{"formula": "Cd3SnTe4", "sg": "P4/mmm", "xc": "TPSS", "remark": "doubtful", "density of states within about 0.4 eV of the Fermi level [states/eV per atom]": 0.239}
{"formula": "orthorhombic Re₃Mo", "sg": "Pmm2, no. 25", "xc": "PBEsol", "bulk modulus [GPa]": 362}
{"formula": "Ba4MnFeO6", "sg": "Cc", "xc": "PBE+U", "largest spin moment on one atom [μB]": 4.440}
{"formula": "Ti2Se3S3", "case": "sheet, on the lattice of Hf2Se3S3", "xc": "PBE", "remark": "doubtful", "electron affinity [eV]": 5.05}
{"formula": "VAl3N", "sg": "Pm-3m", "xc": "PBE", "remark": "doubtful", "density of states within about 0.2 eV of the Fermi level [states/eV per atom]": 0.790}
{"formula": "tetragonal ZnMg₂O₃", "sg": "I4/mmm, no. 139", "case": "+1.5% (001) biaxial strain", "xc": "SevenNet-0 (machine-learned potential)", "energy relative to the unstrained cell [meV/atom]": 3.373, "mean in-plane stress, positive in tension [GPa]": 3.580}
{"formula": "2H-GaCuO₂", "case": "-1% (0001) biaxial strain", "xc": "PBE", "remark": "without LO-TO splitting", "top optical phonon [cm⁻¹]": 721, "expt.": "unstrained GaCuO2 (rhombohedral delafossite, R-3m): highest zone-centre phonon 729 cm⁻¹ (Raman spectroscopy)"}
{"formula": "tetragonal ordered In₀.₅Ga₀.₅Te", "sg": "I4/mcm, no. 140", "case": "+2.4% (001) biaxial strain", "xc": "r2SCAN", "computed smallest direct gap [eV]": 0.362}
{"formula": "monoclinic InSc₂YN₄", "sg": "P2/m, no. 10", "case": "+0.75% (001) biaxial strain", "xc": "PBEsol", "computed band gap [eV]": 0.70}
{"formula": "trigonal Ge₂SbGaTe₅", "sg": "P3m1, no. 156", "case": "+3% equibiaxial strain in (0001), other strain components zero", "xc": "LDA", "remark": "doubtful", "density of states within about 0.2 eV of the Fermi level [states/eV per atom]": 0.237}
{"formula": "Ta3MoVC5", "sg": "R3m", "case": "+0.5% biaxial strain in the (11-20) plane", "xc": "PBE", "lattice constant a [Å]": 3.127, "lattice constant c [Å]": 38.13, "density [g/cm³]": 11.61, "mean distance to the nearest neighbour [Å]": 2.193, "shortest distance from Mo to its first shell of neighbours [Å]": 2.197, "longest distance from Mo to its first shell of neighbours [Å]": 2.209}
{"formula": "ordered Hf₀.₅Zr₀.₅Se₂", "case": "two-dimensional structure, strained +2.4% along both in-plane axes", "xc": "PBEsol", "mean distance to the nearest neighbour [Å]": 2.682, "height between the outermost atoms [Å]": 3.078, "shortest distance from Se to its first shell of neighbours [Å]": 2.675, "longest distance from Se to its first shell of neighbours [Å]": 2.697}